DFT results

According to DFT-HSE06, Ca3SiH2 [Cmcm] has a theoretical minimum direct band gap of 0.82 eV, a mass density of 2.04 g/cm3 and an E_hull (compound itself excluded from the hull) of 25 meV per atom. According to DFT-HSE06, BaCa2TiO5 [Immm] has a theoretical minimum direct band gap of 4.26 eV. At the HSE06+D3 level, Na9H4F5 [Immm] shows a theoretical minimum direct band gap of 6.05 eV and an E_hull (compound itself excluded from the hull) of 5 meV per atom. According to DFT-HSE06, NaSbSe2 [C2/c] has a theoretical minimum direct band gap of 1.15 eV. As measured, NaSbSe2 (Fm-3m) has a band gap of 1.3 eV (298 K, approximate). At the rev-vdW-DF2 level, Ra2SbTe2F3 [Aem2] shows a theoretical minimum direct band gap of 0.56 eV. According to DFT-HSE06, ZnAl2GeO6 [R3] has a theoretical minimum direct band gap of 5.80 eV. According to DFT-HSE06, Na2PtSe2 [Cmc21] has a theoretical minimum direct band gap of 2.42 eV, a mass density of 5.82 g/cm3 and an E_hull (compound itself excluded from the hull) of -49 meV per atom. At the DFT-HSE06 level, ZnIr2Se4 [Fd-3m] shows a theoretical minimum direct band gap of 1.70 eV. According to r2SCAN+rVV10, PbF4 [I41/amd] has a theoretical minimum direct band gap of 2.28 eV. According to DFT-HSE06, β-CuI [P-3m1] has a theoretical minimum direct band gap of 2.89 eV. When CuI (γ, F-43m) is measured, the band gap is 3.1 eV (direct). At the DFT-HSE06 level, RaAc2Sn3O10 [P4/mmm] shows a theoretical minimum direct band gap of 3.69 eV, a mass density of 8.11 g/cm3 and an E_hull (compound itself excluded from the hull) of 88 meV per atom. According to DFT-r2SCAN, scheelite-type BaWO4 [I4_1/a] has a theoretical minimum direct band gap of 5.28 eV. At the DFT-HSE06 level, γ-InSe [R3m] shows a theoretical minimum direct band gap of 1.15 eV. Measurements on InSe (R3m) find a smallest direct gap of 1.35 eV (rhombohedral). According to DFT-HSE06, BaIn2Te4 [I422] has a theoretical minimum direct band gap of 1.94 eV. According to DFT-HSE06, Bi2ZnTiO6 [R3] has a theoretical minimum direct band gap of 4.32 eV and a mass density of 8.06 g/cm3. At the DFT-HSE06 level, LiCo2O4 [P2/m] shows a theoretical minimum direct band gap of 2.44 eV and a mass density of 4.84 g/cm3. At the r2SCANh level, K4HfTiO6 [Cm] shows a theoretical minimum direct band gap of 5.17 eV, a theoretical band gap including spin-orbit coupling of 5.16 eV and a mass density of 3.97 g/cm3. At the DFT-HSE06 level, HBO2 [Cc] shows a theoretical minimum direct band gap of 9.46 eV. At the DFT-HSE06 level, Ga4P3SCl [Pnma] shows a theoretical minimum direct band gap of 2.56 eV. At the DFT-HSE06 level, KTl2TaSe4 [I-42m] shows a theoretical minimum direct band gap of 2.90 eV. According to r2SCAN+rVV10, Ba5As3 [P6_3/mcm] has a theoretical minimum direct band gap of 0.54 eV. At the DFT-r2SCAN level, Y2S3 [C2/m] shows a theoretical minimum direct band gap of 2.35 eV. Experiment gives Y2S3 (monoclinic, P21/m) a band gap of 2.58 eV. At the DFT-HSE06 level, SrCa2Mg6N6 [P-31m] shows a theoretical minimum direct band gap of 3.11 eV. According to DFT-HSE06, LiMgVO4 [Cmcm] has a theoretical minimum direct band gap of 5.10 eV. Experiment gives it a band gap of 3.43 eV (powder, UV-Vis diffuse reflectance).